DFT results

- orthorhombic CrLaO₃, spins alternating (010) planes: GGA-PBE mass per unit volume 6.618 g/cm3, mean nearest-neighbour distance 2.083 Å [lab value: CrLaO3 (perovskite, Pnma): density 6.74 g/cm³]
- A-type Eu₂O₃ (P3̄m1), on the lattice of Pr2O3: GGA-PBEsol mean nearest-neighbour distance 2.338 Å, mean distance d_avg of the 7 nearest atoms from the Eu site 2.430 Å
- tetragonal YH₂F (P4/mmm): GGA-PBEsol calculated minimum direct energy gap 2.362 eV
- hexagonal TlZn₃PAs₂ (P6̄m2): r²SCAN electronic density of states near the Fermi level (within about 0.2 eV) 0.436 states/eV per atom
- monoclinic Bi₄SeS (Pc): GGA-PBEsol V/N 28.2 Å³/atom
- monoclinic hafnium platinum selenide HfPtSe₄ (C2/m): rev-vdW-DF2 formation energy per atom -0.77 eV/atom
- CaF2-type In₂Pt: GGA-PBE lowest optical phonon frequency at Γ (imaginary shown as negative) 126.8 1/cm
- cubic perovskite NiKF₃, +3% biaxial strain in the (001) plane, other dimensions held: GGA-PBE highest Gamma-point phonon wavenumber of the calculated cell 418.9 1/cm, largest atomic spin magnetic moment 1.572 μB, E_strain 12.21 meV atom⁻¹, mean biaxial stress (tension positive) 4.498 GPa [lab value: unstrained NiKF3 (cubic, Pm-3m): ordered moment 2.2 μB (for Ni, 4.2 K)]
- trigonal magnesium cadmium nickel oxide MgCd₂NiO₄ (P3m1): SevenNet-0 (machine-learned potential) C44 21.91 GPa, Poisson's ratio (Voigt–Reuss–Hill average) 0.396, longitudinal wave velocity of the polycrystalline aggregate 4.766 km s⁻¹, aggregate shear-wave velocity VS 1.978 km s⁻¹, ΘD (elastic) 272.7 K
- Hf3Zr4Pb (Pmm2): MACE-MPA-0 (machine-learned potential) bulk modulus B 101 GPa
- rhombohedral Sr₂BN₂Br (R3̄m): GW (G₀W₀@PBE) calculated minimum direct energy gap 4.460 eV
- Hf5Ga3 (P63/mcm), -2.4% biaxial strain in the (0001) plane: GGA-PBEsol V/N 18.4 Å³/atom [lab value: unstrained Hf5Ga3 (P63/mcm): volume 19.48 Å³/atom (diffraction)]
- rhombohedral CoNi₃ intermetallic (R3̄m): EAM (force field) lowest optical phonon frequency at Γ (imaginary shown as negative) 46.77 1/cm
- B32 AlLi: GGA-PBEsol mass per unit volume 1.785 g/cm3 [lab value: density 1.725 g/cm³ (δ, cubic)]
- SnHgSeTe (Pm), +0.8% biaxial strain in the (100) plane: rVV10 lattice parameter a 4.294 Å, cell length b 4.365 Å, cell parameter along the c axis 12.63 Å, mass per unit volume 7.377 g/cm3, mean nearest-neighbour distance 2.946 Å, d_min(Te–first shell) 3.028 Å
- tetragonal TaWCo₆ intermetallic (P4/mmm), -1.2% biaxial strain in the (001) plane: SevenNet-0 (machine-learned potential) E_strain 2.587 meV atom⁻¹, mean biaxial stress (tension positive) -3.044 GPa